Calculated properties

Compound  Space group  System  Theory  Remark  Result  expt.
CsCrTe₂  R3m, No. 160  at a pressure of 1 GPa  SCAN  -  maximum atom-resolved spin moment 3.040 μB  -
Rb₂VF₄  I4/mmm, No. 139  120° spiral magnetic order  LDA  -  maximum atom-resolved spin moment 2.584 μB; relative energy (FM start = 0) -61.13 meV per V atom  -
GdCuSTe  R-3m, No. 166  -  TASK  -  maximum atom-resolved spin moment 6.766 μB  -
MnSeO₅  C2/c, No. 15  -  r2SCAN  -  maximum atom-resolved spin moment 2.710 μB  -
LaMnSbO₆  P312, No. 149  -  AM05  -  maximum atom-resolved spin moment 2.574 μB  -
V₃SnO₈  P2, No. 3  (100)-plane biaxial strain: +2.25%, cell clamped out of plane  HSE06  -  maximum atom-resolved spin moment 1.064 μB  -
Tl₄MnSnF₁₂  R-3m, No. 166  at a pressure of 6 GPa  HSE06  -  maximum atom-resolved spin moment 2.847 μB  -
SrCaIrGaO₆  Cm, No. 8  uniaxially strained by +2% along [001], zero transverse strain  r2SCAN  -  maximum atom-resolved spin moment 1.104 μB; E(ε) − E(0) 4.163 meV atom⁻¹; σ (uniaxial, tension positive) 5.984 GPa  -
CoCrRhSe₄  Cm, No. 8  parallel spins  LDA (VWN)  -  maximum atom-resolved spin moment 2.180 μB  -
Cs₂NaMnH₆  P-3m1, No. 164  -  mBJ  -  maximum atom-resolved spin moment 1.840 μB  -
H₄MnAs₃NS₆  R3, No. 146  biaxially strained by +1.5% in the (0001) plane  r²SCAN0  -  maximum atom-resolved spin moment 4.611 μB  -
LuMn₆FeO₁₂  C2/m, No. 12  -  PBE+U  -  maximum atom-resolved spin moment 4.050 μB  -
SrCrO₂  P4/mmm, No. 123  -  PBEsol  -  maximum atom-resolved spin moment 2.794 μB  -
SrMnSb₂  P4/nmm, No. 129  biaxially strained by +0.75% in the (001) plane  HSE06  -  maximum atom-resolved spin moment 4.456 μB  unstrained SrMnSb2 (orthorhombic Pnma): ordered moment = 4 μB (single crystal, for Mn, 80 K, single-crystal neutron diffraction)
Cs₂CaMnF₆  P4/mmm, No. 123  -  PBE+U  -  maximum atom-resolved spin moment 4.670 μB  -
neptunium(III) iodide  P6₃/m, No. 176  -  r²SCAN+SOC  not the ground state  maximum atom-resolved spin moment 3.867 μB; largest magnitude of the atomic orbital moment μL 1.063 μB  -